Within DFT-r2SCAN, a neutral In monovacancy (site 1 of 2) in Mg$_3$In$_2$SiO$_8$ (P1, triclinic) (28-atom simulation cell, with respect to the elemental phases) is found to have an E$_{form}$ of 9.51 eV.
Within revPBE+D3(BJ), neutral Sn on the Si site in SnSiGe$_2$ (P$\bar{4}$m2, tetragonal) (32-atom simulation cell, with respect to the elemental phases) (remark: doubtful: it includes the strain energy of another functional's geometry) is found to have an E$_{form}$ of 0.02 eV.
Within DFT-r2SCAN, Pb replacing Na (site 2 of 3) in Na$_2$TaO$_3$ (C2/m, monoclinic) (1 in every 12 substituted) is found to have a unit-cell edge length a of 5.558 Å, a length of lattice vector b of 9.135 Å, a cell length c of 5.971 Å, a mean distance between the dopant and its 6 nearest neighbours of 2.481 Å and a relative variation of the volume per atom of 3.325 %.
YSc$_2$AlN$_4$ (Pmmm, orthorhombic) was studied in PET-OMAD-S (machine-learned potential), where its B$_0$ equals 196 GPa.
GaAlN$_2$ (P3m1, trigonal) was studied in DFT-r2SCAN (remark: doubtful: it includes the strain energy of another functional's geometry), where its ΔH$_f$ equals -1.10 eV per atom.
RuNiAl2 (P4/mmm) was studied in DFT-PBE, where its average volume per atom equals 12.9 Å3/atom.
The (11-20) surface of AlVC2 (R3m) (6.5 Å film) was studied in DFT (LDA), where its calculated lowest direct band-gap energy E$_{dir}$ equals 0.689 eV.
a (110)-oriented TiNbSi$_4$ surface (F222, orthorhombic) (film thickness 6.2 Å) was studied in DFT-PBEsol, where its D(E) averaged from about 0.2 eV below to about 0.2 eV above E$_F$ equals 0.634 states/eV per atom.
Within r²SCAN+rVV10, Ti2Se2STe (P3m1) (remark: doubtful: it includes the strain energy of another functional's geometry) is found to have a Ti$_2$Se$_3$Te–Ti$_2$S$_3$Te mixing energy (P3m1 endmembers as reference) of 8.498 meV per atom.
A film, in (010) orientation, of Ni$_4$GeSi (approximately 10 Å thick, indexed in the ordered unit cell, with Pt on the outermost Ge sites) was studied in DFT-r2SCAN, where its D(E) averaged from about 0.2 eV below to about 0.2 eV above E$_F$ equals 0.685 states/eV per atom.
An isolated sheet of GeSb$_2$Se$_2$Te$_2$ (R3m, rhombohedral) (2 ML) was studied in rev-vdW-DF2 (remark: doubtful), where its electron affinity (EA) equals 5.73 eV.
Within PBE0@PBE, an isolated sheet of In$_2$SeS (R3m, rhombohedral) (2 ML) is found to have a calculated lowest direct band-gap energy E$_{dir}$ of 2.492 eV.
Within DFT-PBE, RbNaHI (P4mm, tetragonal) is found to have a unit-cell edge length a of 4.335 Å and a cell length c of 7.442 Å.
Within PET-OMat-S+D3(BJ) (machine-learned potential), neutral S on the Te site in WMoS$_3$Te (P3m1, trigonal) (24-atom simulation cell, with respect to the elemental phases) is found to have an E$_{form}$ of -1.53 eV.
The (001) surface of Hf3TiO8 (Immm) (10.1 Å film) was studied in DFT-PBEsol, where its average nearest-neighbor distance equals 1.971 Å, its film thickness measured between the outermost atomic centers equals 9.264 Å and its shortest nearest-neighbor distance equals 1.787 Å.
Sc4Zr2TiO12 (R-3) was studied in DFT (LDA) (remark: doubtful: it includes the strain energy of another functional's geometry), where its ΔH$_f$ equals -3.70 eV per atom.
Within RPBE, a (110)-oriented Fe$_4$Ni$_3$ surface (C2/m, monoclinic) (film thickness 7.9 Å) is found to have an E$_{vac}$ − E$_F$ of 4.09 eV.
Within DFT (LDA), W$_3$GeSi$_5$ (Fmm2, orthorhombic) (remark: doubtful) is found to have a D(E) averaged from about 0.2 eV below to about 0.2 eV above E$_F$ of 0.103 states/eV per atom.
Within DFT (LDA), ScGaAl$_2$N$_4$ (Pm, monoclinic) is found to have a calculated largest E$_g$ near the Fermi energy of 3.026 eV and a calculated electronic gap between occupied and empty levels of 3.026 eV.
Within DFT-r2SCAN, ordered PbTe0.125S0.125Se0.75 (P2/m, No. 10) is found to have a mass density of 7.985 g/cm3, an average nearest-neighbor distance of 3.077 Å, a unit-cell edge length a of 7.586 Å, a length of lattice vector b of 4.384 Å, a cell length c of 14.54 Å and a conventional unit cell angle β of 99.96 deg.
a (11$\bar{2}$0)-oriented wurtzite CdO surface (film thickness 5.5 Å) was studied in DFT-PBEsol, where its electron affinity (EA) equals 4.96 eV.
Neutral Ag on the Y site in YAg$_4$In (F$\bar{4}$3m, cubic) (24-atom simulation cell, with respect to the elemental phases) was studied in PW91 (remark: doubtful: it includes the strain energy of another functional's geometry), where its E$_{form}$ equals 1.97 eV.
Within DFT-HSE06, a (010)-oriented In$_3$PAs$_2$ surface (Imm2, orthorhombic) (film thickness 19.2 Å) is found to have a calculated bandgap of 1.26 eV. Measurements on bulk In3PAs2 (alloy, F-43m) find a band gap of 0.7 eV (0 K, transmission edge and photoluminescence).
Within PBEsol+D3, a (11$\bar{2}$0)-oriented hexagonal La$_2$O$_2$S surface (P$\bar{3}$m1, trigonal) (film thickness 8.0 Å) is found to have an ionization potential of 4.02 eV.
a (010)-oriented BiSc$_2$N$_3$ surface (Immm, orthorhombic) (film thickness 9.6 Å) was studied in DFT-PBE, where its ionization potential equals 3.61 eV.
In4Ga2Se5S (Cm) was studied in DFT (LDA) (remark: doubtful: the gap is so narrow that the bands may be inverted), where its harmonic average of the effective mass of holes over crystal directions equals 0.096 mₑ.
Within DFT (LDA), InGaTe2 (I222) (remark: doubtful: it includes the strain energy of another functional's geometry) is found to have a ΔH$_f$ of -0.17 eV per atom.
a (110)-oriented NbNiSi surface (F$\bar{4}$3m, cubic) (film thickness 9.9 Å) was studied in DFT-r2SCAN (remark: doubtful: it includes the strain energy of another functional's geometry), where its γ$_{surf}$ equals 1.85 J/m².
Within DFT-PBE, a film, in (110) orientation, of Rh (about 13 Å thick, with silver in place of the outermost rhodium) is found to have an E$_{vac}$ − E$_F$ of 4.34 eV.
Within DFT-PBE, a (11$\bar{2}$0)-oriented CsKBr$_2$ surface (R$\bar{3}$m, rhombohedral) (film thickness 9.9 Å) is found to have an electron affinity (EA) of 1.67 eV.
P replacing O (next to 2 Al) in YAlO$_3$ (R3, rhombohedral) (x_P = 16.7%) was studied in HSE06@PBE, where its calculated largest E$_g$ near the Fermi energy equals 2.477 eV, its calculated electronic gap between occupied and empty levels equals 0.810 eV, its net magnetic moment of the simulation cell (spin only) equals 1 μ_B and its maximum atom-resolved spin moment equals 0.266 μ_B.
Within DFT-r2SCAN, P replacing As (next to 3 Ga and 3 Ti) in Ti$_2$GaAs$_3$ (P$\bar{6}$m2, hexagonal) (1 in every 12 substituted) is found to have a D(E) averaged from about 0.4 eV below to about 0.4 eV above E$_F$ of 0.580 states/eV per atom.